Simulation summary

Q: What does PBE+D3(BJ) give for a two-dimensional structure of S6Sn2Ti in #12 (number of layers: 2)?
A: The ionisation energy is 6.39 eV.

Task: estimate the DFT (PBEsol) result for a (0001) slab of ilmenite-type cobalt titanium trioxide (9.2 Å thick).
Answer: mean NN distance 1.879 Å, z_max − z_min of the slab's atomic positions 7.496 Å and minimum distance between any two atoms 1.823 Å

Task: estimate the rigid-ion Morse (force field) result for titanium(IV) oxide in #154.
Answer: volume per atom 19.2 Å³ per atom
Experiment gives TiO2 (P42/mnm) a volume of 10.38 Å³/atom (diffraction).

Q: What does DFT (PBE) give for a (110) film of TaAl (about 12 Å thick ({100} on the underlying cubic axes), with Si for the outermost Al)?
A: The work function Φ is 3.75 eV.

Task: estimate the HSE06@PBE result for Al3As2Sb in #156.
Answer: calculated band gap 1.34 eV

Q: What does DFT (r2SCAN) give for the (110) surface of TaW in Pm-3m (6.9 Å film) (remark: doubtful: it includes the strain energy of another functional's geometry)?
A: The surface energy γ is 3.16 J/m^2.

Task: estimate the DFT (PBE) result for a neutral vacancy on the In sublattice in GaIn2Te3 in #164 (24 atoms per supercell) (remark: doubtful).
Answer: mean density of states in a window of roughly ±0.4 eV centred on EF 0.397 states/eV per atom

Task: estimate the MACE-MPA-0 (machine-learned potential) result for a two-dimensional structure of S8VWZr2 (remark: not the ground state).
Answer: mean 2D Young's modulus 68.68 N/m and ΔE_mix vs. isostructural 2D ZrVS4 and 2D ZrWS4 -9.789 meV per atom

Q: What does PET-OMat-S+D3(BJ) (machine-learned potential) give for a two-dimensional structure of InSb3Se2Te4 in #6 (1L)?
A: The E_form is -0.14 eV/atom.

Q: What does BLYP+D3 give for a (11-20) slab of SSeZn2 in #156 (5.8 Å thick) (remark: doubtful: it includes the strain energy of another functional's geometry)?
A: The surface energy γ is 0.80 J/m^2.

Q: What does RPBE give for a thin (100)-oriented layer of Co5Fe2 (approximately 8 Å thick, {310} in cubic notation, with titanium replacing the outermost iron) (remark: doubtful)?
A: The work function Φ is 3.35 eV.

Task: estimate the DFT (r2SCAN) result for CaLaSn in #194.
Answer: E_form -0.71 eV/atom